DFT results

| Formula | Symmetry | Case | measured | Functional | Remark | Result |
|---|---|---|---|---|---|---|
| BaSi (barium monosilicide) | Cmcm | - | formation enthalpy = -100 kJ/mol (give or take 0.03, by Knudsen effusion) | PET-OMat-S (machine-learned potential) | - | enthalpy of formation -0.43 eV/atom |
| Sr3AsBr3 | Pm-3m | - | - | WC | - | hole effective mass mh* harmonically averaged over directions 0.355 m_e |
| ZrAl₃ (zirconium trialuminide) | Fmmm | - | ZrAl3 (I4/mmm): volume = 17.34 Å³/atom (diffraction) | r2SCAN meta-GGA | - | cell volume per atom 17.2 Å³ per atom |
| cubic Laves phase CaNi₂ | - | - | - | GGA-PBE | - | average DOS within approximately ±0.4 eV of the Fermi level 0.796 states/eV per atom |
| Cs₁₂O₂Br₅Cl₃ | R32 | - | - | r2SCAN meta-GGA | - | energy relative to the composition-weighted average of Cs₆OCl₄ and Cs₆OBr₄ in their R3̄c forms 5.577 meV/atom |
| In5BN4P2 | P3m1 | Sn substituting for In (site 1 of 5), 1 in 15 | - | GGA-PBEsol | - | a-axis length 3.547 Å; lattice constant c 17.97 Å; mean distance between the dopant and its 3 nearest neighbours 2.121 Å; relative change in volume per atom 0.663 % |
| HfSSe | P3̄m1 | 2D sheet, 3-layer stack | - | GGA-PBE | doubtful | E_vac − E_VBM 5.86 eV |
| ordered GaSe₀.₅S₀.₅ | - | 2D sheet | - | vdW-DF | doubtful | E_vac − E_VBM 6.23 eV |